Crystal, Symmetry, Case, Functional, Result, experiment
monoclinic indium aluminum fluoride In₂AlF₆, C2/m, "O substitutional on F (2-fold site), O doping level: 4.17%", DFT-PBEsol, "near-Fermi-level density of states (DOS, window half-width ≈ 0.4 eV) 0.027 states/eV per atom", -
(112̄0)-oriented rhombohedral intermetallic BaSrMgPd surface, R3m, d_slab = 4.6 Å, r2SCAN+SOC, "near-Fermi-level density of states (DOS, window half-width ≈ 0.2 eV) 0.497 states/eV per atom", -
ScZrPd4Ga2, P-6m2, "neutral Sc-on-Zr antisite, 32-atom cell, from the pure elements", DFT-PBEsol, formation enthalpy -0.32 eV, -
(1 0 0)-oriented orthorhombic zinc monoxide surface, Pnma, d_slab = 14.2 Å, DFT-r2SCAN, surface energy γ 0.90 J/m2, -
RbKSe5, Cm, "neutral Se vacancy (5-fold site), 28-atom cell, from the pure elements", r2SCAN+D3(BJ), formation enthalpy 0.54 eV, -
orthorhombic zirconium platinum germanide ZrPtGe, Pnma, -, DFT-r2SCAN, D_calc 11.60 g cm⁻³; avg. NN distance r_NN 2.617 Å; unit-cell parameter a 6.695 Å; lattice parameter b 3.988 Å; c-axis lattice parameter 7.698 Å; average distance between Ge and its 9 nearest neighbours 2.713 Å, "a = 6.658, b = 3.975, c = 7.665 Å (powder XRD, on the paper's own axes)"
(0 1 0)-oriented orthorhombic cesium silver vanadium sulfide Cs₂AgVS₄ surface, Fddd, d_slab = 17.4 Å, DFT-r2SCAN, surface energy γ 0.24 J/m2, -
Sr2Ti3O8, C2/m, "Sc substituting for Ti (site 2 of 2), 1 in 6", DFT-r2SCAN, total magnetization of the cell 1 μB; largest local magnetic moment (spin contribution) 0.203 μB, -
monoclinic Nb₅SiAs₂, C2/c, "neutral Nb-on-As antisite, 32-atom supercell", rev-vdW-DF2, "near-Fermi-level density of states (DOS, window half-width ≈ 0.4 eV) 0.586 states/eV per atom", -
rhombohedral Y₈Ge₃PS₄, R3̄m, "neutral Y self-interstitial, 32-atom supercell, referenced to the pure elements", DFT-PBEsol, formation enthalpy 4.13 eV, -
tetragonal intermetallic Ir₈Pt, I4/mmm, -, SevenNet-l3i5 (machine-learned potential), average volume per atom 14.7 A^3/atom, -
Na2ZnPH, P21/m, "(100) surface, 12.0 Å film", DFT-HSE06, ionization energy 2.52 eV, -
(0 1 0)-oriented monoclinic intermetallic Cu₄ZnAl surface, C2/m, d_slab = 5.2 Å, DFT-r2SCAN, "near-Fermi-level density of states (DOS, window half-width ≈ 0.2 eV) 0.301 states/eV per atom", -
(1 1 1)-oriented cubic rubidium niobium chloride Rb₂NbCl₆ surface, Fm3̄m, d_slab = 11.5 Å, r2SCAN+SOC, computed E_g 0.00 eV, -
monoclinic Mo₂Br₇Cl, Cm, -, DFT-HSE06, largest local magnetic moment (spin contribution) 0.784 μB, -
B2 PdAl, -, "Ni substitutional on Pd, substitution level 1/16", MACE-MPA-0 (machine-learned potential), substitution energy 0.58 eV, -